With HSE06, we obtain for Ca₂PH (P4/nmm) a calculated Eg of 1.7 eV.
With HSE06, we obtain for LaLu5IrTe2 (Amm2) a calculated Eg of 0.0 eV.
With SCAN+rVV10, we obtain for Ta₃Zr₂Fe₂ (C2/m) (under biaxial strain of +2.4% in the (001) plane, other dimensions fixed) a calculated Eg of 0.0 eV.
With AM05, we obtain for FeCo9Pt2 (P3m1) a calculated Eg of 0.0 eV.
With HSE06, we obtain for In₄Ga₂AlAs₇ (C2) (ε_biax = +1.6% in the (001) plane) a calculated Eg of 0.7 eV.
With r2SCAN, we obtain for Mo4N3 (I4/mmm) (on the lattice of Ti4N3) a calculated Eg of 0.0 eV.
Calculations on Ni₂CuGa (P4/mmm) (constrained to the Ni₂CuSn lattice) with HSE06 yield a calculated Eg of 0.0 eV.
Calculations on Cu₂MoTe₄ (I4̄2m) with LMBJ yield a calculated Eg of 0.4 eV.
With HSE06, we obtain for Ag₃PSe₄ (Pmn2₁) (remark: doubtful: this method may have relaxed the cell to another structure than the given one) a calculated Eg of 1.4 eV.
Calculations on YIrGe₂ (Cmcm) (constrained to the YCoGe₂ lattice) with PBEsol yield a calculated Eg of 0.0 eV.
With HSEsol, we obtain for Pd₄Ge (P4/nbm) a calculated Eg of 0.0 eV.
Calculations on SbSBr (P3m1) with HSE06+D3 yield a calculated Eg of 1.9 eV. Experiment gives SbSBr (Pnma) a band gap of 2.2 eV.